DFT results

We ran r2SCAN+D3 on CdCl2-type NiCl<sub>2</sub> and found that its E<sub>f</sub> is -1.1 eV atom⁻¹. Experimentally, NiCl2 (R-3m) has a formation enthalpy of -75.5 kcal/mol (298 K).
We ran optB86b-vdW on Heusler Ni<sub>2</sub>VSn and found that its mean atomic volume is 14 Å^3/atom. Experimentally, it has a volume of 13.74 Å³/atom (diffraction).
When B<sub>4</sub>C (space group Cm) is calculated with vdW-DF3-opt2, the E<sub>f</sub> is -0.1 eV atom⁻¹. Experiment gives B4C (R-3m) a formation enthalpy of -71 kJ/mol (298 K).
When beta-pyrochlore RbOs<sub>2</sub>O<sub>6</sub> is calculated with BEEF-vdW, the mean atomic volume is 15 Å^3/atom. Experimentally, it has a volume of 14.37 Å³/atom (300 K, diffraction).
When rocksalt TiC (space group Fm-3m) is calculated with optB88-vdW, the E<sub>f</sub> is -0.9 eV atom⁻¹. Experiment gives it a formation enthalpy of -184.1 kJ/mol, or -0.954 eV/atom (298.15 K, oxygen bomb calorimetry).
We ran PBE on La<sub>4</sub>Cu<sub>6</sub>MnS<sub>10</sub> (space group P-1) and found that its mean atomic volume is 20 Å^3/atom. Experimentally, it has a volume of 19.36 Å³/atom (diffraction).
When Magnéli phase V<sub>4</sub>O<sub>7</sub> is calculated with r2SCAN+D4, the site-resolved spin magnetic moment of V is 1.28 Bohr magnetons.
When chalcopyrite AgAlS<sub>2</sub> (using the r²SCAN-relaxed structure) is calculated with CAM-B3LYP, the calculated smallest valence-to-conduction band separation at the same k-point is 6.03 eV. When it is measured, the band gap is 3.13 eV (single crystal, room-temperature gap).
When Na3VB6O13 (space group P212121) is calculated with r2SCAN+rVV10, the E<sub>f</sub> is -2.6 eV atom⁻¹.
When InF<sub>3</sub> (space group R-3c) is calculated with HSE06, the mean atomic volume is 16 Å^3/atom. As measured, InF3 (R-3c) has a volume of 15.19 Å³/atom (diffraction).
We ran vdW-DF-cx on ZrB<sub>12</sub> (space group Fm-3m) and found that its C<sub>33</sub> is 430 GPa, its C<sub>44</sub> is 251 GPa and its C<sub>66</sub> is 251 GPa. In experiments on it, the C44 is 265 GPa (low-temperature measurement).
When B1 BaO is calculated with MS2, the isotropic shear modulus is 37.0 GPa, the isotropic Young's modulus is 95.4 GPa, the isotropic transverse contraction ratio is 0.288, the C<sub>11</sub> is 128 GPa, the C<sub>12</sub> is 48.2 GPa and the C<sub>13</sub> is 48.2 GPa. Experimentally, BaO (Fm-3m) has a shear modulus of 35.37 GPa (rock salt, 298 K, adiabatic, Hill average of single-crystal constants, ultrasonic pulse), a Poisson's ratio of 0.297 (isotropic average of measured elastic constants), a C11 of 121 GPa (rocksalt) and a C12 of 48.1 GPa (single crystal, 293 K, ultrasonic).
When ferroelectric LiTaO<sub>3</sub> (using the r²SCAN-relaxed structure) is calculated with LC-ωPBE, the calculated smallest valence-to-conduction band separation at the same k-point is 10.97 eV. When it is measured, the smallest direct gap is 4.9 eV (298 K).
We ran PBEsol on TbPO<sub>4</sub> (space group I4<sub>1</sub>/amd) and found that its C<sub>33</sub> is 370 GPa, its C<sub>44</sub> is 71.0 GPa and its C<sub>66</sub> is 16.6 GPa.
We ran BLYP on low-temperature GeS<sub>2</sub> (space group Fdd2) (remark: it relaxed far from the starting structure) and found that its lattice parameter a is 11.226 Å, its lattice parameter b is 23.677 Å and its cell length c is 8.804 Å. Measurements on it find a = 11.66, b = 22.34, c = 6.86 Å (diffraction, on the paper's own axes).
When perovskite NaOsO<sub>3</sub> is calculated with B3LYP, the calculated E<sub>gap</sub> is 1.9 eV. Experimentally, NaOsO3 (Pnma) has a band gap of 0.1 eV (extrapolated to 0 K, by optical conductivity).